DFT results

compound  space group  system  theory  calculated minimum direct band gap [eV]  experiment
monoclinic Ge2 S1 Se1  P2$_1$/m  freestanding sheet, 3 layers  MS2  1.337  bulk Ge2 S1 Se1 (alloy, Pnma): smallest direct gap 1.38 eV (polarised absorption and photoreflectance)
scheelite-type silver(I) perrhenate  -  (001) face, 14.5 Å film  PW91  2.504  -